{"formula": "NaSnF3 (sodium tin trifluoride)", "sg": "P6_3mc, No. 186", "xc": "HSE06+D3", "theoretical minimum direct band gap [eV]": 5.53, "crystal density [g/cc]": 3.79, "E_compound − E_competing phases [meV/atom]": 42}
{"formula": "LiAgF2", "sg": "R-3m, No. 166", "xc": "HSE06 hybrid DFT", "theoretical minimum direct band gap [eV]": 5.06, "crystal density [g/cc]": 5.11, "E_compound − E_competing phases [meV/atom]": 44}
{"formula": "SrB2P2O9", "sg": "C2, No. 5", "xc": "HSE06 hybrid DFT", "theoretical minimum direct band gap [eV]": 7.46}
{"formula": "ZnRh2Se4", "sg": "Fd-3m, No. 227", "xc": "HSE06 hybrid DFT", "theoretical minimum direct band gap [eV]": 1.50}
{"formula": "Cs2LiYSb2", "sg": "P-4m2, No. 115", "xc": "HSE06 hybrid DFT", "theoretical minimum direct band gap [eV]": 2.20}
{"formula": "K2RuTaO6", "sg": "Fm-3m", "xc": "r2SCAN meta-GGA", "theoretical minimum direct band gap [eV]": 0.90}
{"formula": "Na4TlBr5", "sg": "Immm, No. 71", "xc": "HSE06 hybrid DFT", "theoretical minimum direct band gap [eV]": 3.81}
{"formula": "Y2GeI2", "sg": "R-3m, No. 166", "xc": "HSE06 hybrid DFT", "theoretical minimum direct band gap [eV]": 1.02}
{"formula": "K2LiScF6", "sg": "P-3m1, No. 164", "xc": "r²SCAN0", "theoretical minimum direct band gap [eV]": 10.34, "crystal density [g/cc]": 2.76, "E_compound − E_competing phases [meV/atom]": 89}
{"formula": "Cs2AgBiBr6 (CABB)", "sg": "R-3m, No. 166", "xc": "HSEsol", "theoretical minimum direct band gap [eV]": 1.80, "theoretical band gap with SOC [eV]": 1.05, "crystal density [g/cc]": 4.91, "E_compound − E_competing phases [meV/atom]": 24, "observed": "Cs2AgBiBr6 (Fm-3m): smallest direct gap = 2.5 eV (film, optical absorption); Cs2AgBiBr6 (double perovskite (elpasolite)): band gap = 2.1 eV (indirect, approximate)"}
{"formula": "BaZn(CO3)2", "sg": "R-3c, No. 167", "xc": "r²SCANh", "theoretical minimum direct band gap [eV]": 5.65, "crystal density [g/cc]": 4.34, "E_compound − E_competing phases [meV/atom]": 22}
{"formula": "BiAlCl6", "sg": "P21", "xc": "HSE06 hybrid DFT", "theoretical minimum direct band gap [eV]": 4.72}
{"formula": "Lu6O7S2", "sg": "Pm", "xc": "DFT (PBE)", "theoretical minimum direct band gap [eV]": 2.85}
{"formula": "La2ZrN2S2", "sg": "I4/mmm, No. 139", "xc": "HSE06 hybrid DFT", "theoretical minimum direct band gap [eV]": 1.63}
{"formula": "La2CuSbS5", "sg": "Ima2, No. 46", "xc": "HSE06 hybrid DFT", "theoretical minimum direct band gap [eV]": 2.22, "observed": "band gap = 2.06 eV"}
{"formula": "KPbF3", "sg": "Cmc2_1, No. 36", "xc": "PBE0", "theoretical minimum direct band gap [eV]": 6.02, "crystal density [g/cc]": 5.16, "E_compound − E_competing phases [meV/atom]": 48}